ZnSnF6 (zinc hexafluorostannate) [R-3] by DFT-r2SCAN => volume 13.3 Å³/atom; vs lab value: volume 13.55 Å³/atom (diffraction)
Mn2HfSn [Fm-3m] by DFT-r2SCAN => volume 17.1 Å³/atom